DFT results

In4PAs2Sb (No. 115) by DFT-PBEsol => compression modulus 54 GPa
Cd6S2Se3Te (No. 156) by PBE0 => theoretical E_gap 1.49 eV
ZrTaAg (No. 129) by DFT-r2SCAN => atomic volume 19.2 Å³/atom
Sn2PbSi (No. 160) by DFT-HSE06 => enthalpy of formation 0.23 eV per atom
CsVOBrCl3 (No. 1), +2% (100) biaxial strain by DFT (LDA) => theoretical smallest direct gap 0.856 eV
ordered Mg0.5Zn0.5Ga3 (No. 123) by DFT-PBEsol => atomic volume 17.3 Å³/atom
TiSe2 (No. 60), -2.4% equibiaxial strain in (001), other strain components zero by rMS-RPBEl => theoretical E_gap 0.00 eV [experiment: unstrained TiSe2 (P-3m1): band gap = 0.07 eV]
LiCaBN2 (I-4m2) by PET-MAD-S 1.6 (machine-learned potential) => compression modulus 63 GPa
Cd3HgS2Se2 (No. 160), strained +3.38% in shear between [0001] and [11-20] by DFT-HSE06 => softest optical mode frequency at q = 0 (negative if unstable) 23.59 cm^-1
Ti2Ta4CN5 (No. 156) by LAK => density of states within about 0.4 eV of the Fermi energy 0.290 states/eV per atom, spin polarization P close to the Fermi level 8.27 %, largest atomic spin magnetic moment 0.695 μ_B
Ga2Se2Te (I41md), -0.5% uniaxial strain along [001] by DFT-r2SCAN => atomic volume 29.1 Å³/atom [experiment: unstrained Ga2Se2Te (I41md): volume = 28.26 Å³/atom (diffraction)]
NiB (No. 63), ε_[010] = -3%, uniaxial by TM => theoretical E_gap 0.00 eV [experiment: unstrained NiB (Cmcm): band gap = 0 eV (metallic, no gap)]